C4H5ON2I (P-1): calculated and measured properties

### Volume
| source | value | notes |
|---|---|---|
| HSE06+D3 | 12.29 Å³/atom | calculated |
| PET-MAD-S 1.6+D3(BJ) (machine-learned potential) | 11.7 Å³/atom | calculated |
| r2SCAN+D3(BJ) | 11.84 Å³/atom | calculated |
| r2SCAN+D3(BJ)-ATM | 11.98 Å³/atom | calculated |
| rVV10 | 11.71 Å³/atom | calculated |
| r2SCAN+rVV10 | 11.62 Å³/atom | calculated |
| measured | 12.42 Å³/atom | 296 K, diffraction |